crystal & symmetry & system & method & remark & result & experiment \\
\hline
Cu3Au-type TaIr₃ & - & - & DFT-r2SCAN & - & volume 14.9 Å³/atom & volume 14.70 Å³/atom (diffraction) \\
monoclinic ordered Cd₀.₂₅Hg₀.₇₅S & No. 8 & - & DFT-PBEsol & - & mean distance from Cd to its 4 nearest neighbours 2.532 Å; mean distance from Hg to its 4 nearest neighbours 2.548 Å & - \\
cubic Sc₃PbSe₄ & No. 221 & - & PET-OMAD-S (machine-learned potential) & - & bulk modulus 75 GPa & - \\
CsCl-type HfRu & - & - & DFT-PBEsol & - & bulk modulus 217 GPa & - \\
hexagonal Ru₂MoNi & No. 187 & - & DFT-PBEsol & without LO-TO splitting & highest zone-center phonon 249 cm-1 & - \\
HfTaC & P3m1 & - & DFT (LDA) & - & calculated band gap 0.00 eV & - \\
ScInN2 & P-4m2 & -1% biaxial strain in the (001) plane & DFT (LDA) & - & calculated smallest direct gap 2.043 eV & - \\
4H-ZnS & - & - & PET-OMAD-S (machine-learned potential) & without LO-TO splitting & highest zone-center phonon 336 cm-1 & ZnS (F-43m): highest zone-centre phonon 277 cm⁻¹ (Raman scattering at room temperature) \\
rhombohedral GeC & No. 166 & +3% strain applied along the [11̄00] axis & GFN1-xTB (tight binding) & - & hole mass (harmonic mean over directions) 0.234 m_e; energy relative to the unstrained cell 8.776 meV/atom; uniaxial stress, positive in tension 7.155 GPa & - \\
B2 CoAl & Pm-3m & +2.25% uniaxial strain along [110] & DFT-PBEsol & - & resistivity at 300 K 4.1 μΩ cm & unstrained CoAl (Pm-3m): resistivity 16.6 μΩ cm \\
O1-LiTiS₂ & - & biaxially strained by -0.8% in the (112̄0) plane & DFT-PBEsol & - & calculated band gap 0.00 eV & - \\
fluorite CdF2 & Fm-3m & +2.4% biaxial strain in the (001) plane & DFT-PBEsol & doubtful & hole mass (harmonic mean over directions) 2.659 m_e & - \\